crystal & space group & case & theory & remark & result & measured \\
\hline
Sn$_{4}$CuAu$_{3}$ & P2/m & (010) biaxial strain, ε$_{∥}$ = -2.4%, ε$_{⊥}$ = 0 & LAK & - & density of states within about 0.2 eV of the Fermi level 0.292 states/eV per atom & - \\
ordered SnZr$_{0.5}$Hf$_{0.5}$O$_{3}$ & R3m & - & MACE-MPA-0 (machine-learned potential) & without LO-TO splitting & top optical phonon 735 cm⁻¹ & - \\
SnHfS$_{2}$Se$_{2}$ & P3m1 & at 1 gigapascals & PBE0@PBE & - & calculated band gap 1.99 eV & - \\
ZrSrGe$_{2}$Si$_{2}$ & Imm2 & - & DFT-PBE & - & volume 21.6 Å³ per atom & - \\
CoLi$_{4}$F$_{7}$ & F$\bar{4}$3m & (001) biaxial strain, ε = +1.5% & PET-OMat-S (machine-learned potential) & - & volume 12.2 Å³ per atom & - \\
BiFe$_{3}$O$_{8}$ & R$\bar{3}$m & - & DFT-PBE & - & density 5.584 g/cm³; mean distance to the nearest neighbour 1.928 Å; lattice constant a 5.621 Å; lattice constant c 16.45 Å; mean distance from the Fe site to its 6 nearest neighbours 1.897 Å & - \\
Zn$_{2}$SnMgO$_{4}$ & P$\bar{4}$2m & at 8 gigapascals & MACE-MPA-0+D3(BJ) (machine-learned potential) & without LO-TO splitting & top optical phonon 515 cm⁻¹ & - \\
rock-salt YbSe & Fm$\bar{3}$m & (001) biaxial strain, ε = +1% & TPSS & - & volume 26.0 Å³ per atom & unstrained YbSe (Fm-3m): volume = 26.09 Å³/atom (diffraction) \\
K3Au3Sb2 & R-3m & -1.5% uniaxial strain along [0001] & DFT-PBE & - & lattice constant a 6.416 Å; lattice constant c 21.41 Å; density 6.213 g/cm³; mean distance to the nearest neighbour 3.046 Å; shortest distance from Au to its first shell of neighbours 2.690 Å; longest distance from Au to its first shell of neighbours 2.690 Å & unstrained K3Au3Sb2 (R-3m): a = 6.198, c = 21.52 Å (diffraction) \\
WReO6 & P4/mmm & - & PET-OMat-S (machine-learned potential) & - & lowest optical phonon at the zone centre (negative if imaginary) 56.50 cm⁻¹ & - \\
Fe$_{9}$Si$_{4}$C$_{2}$ & I$\bar{4}$2m & - & DFT-PBE & - & lattice constant a 8.375 Å; lattice constant c 4.319 Å & - \\
ReW$_{2}$Ta & F$\bar{4}$3m & - & PET-OMat-S (machine-learned potential) & - & energy of formation -0.15 eV per atom & - \\
ordered Ge$_{0.125}$Si$_{0.875}$ & C2/m & (010) biaxial strain, ε = +1.5% & DFT (r2SCAN) & - & energy relative to the unstrained cell 6.003 meV/atom; mean in-plane stress, positive in tension 3.124 GPa & - \\
Ti & Im-3m & - & AM05 & - & volume 16.5 Å³ per atom & volume = 17.68 Å³/atom (298 K, diffraction) \\
ordered CdS$_{0.25}$Se$_{0.25}$Te$_{0.5}$ & Pm & (001) biaxial strain, ε = +2.4% & optB88-vdW & - & energy relative to the unstrained cell 6.607 meV/atom; mean in-plane stress, positive in tension 1.393 GPa & - \\
InGaSSe & P3m1 & - & PBE+D3(BJ) & - & calculated smallest direct gap 0.721 eV & - \\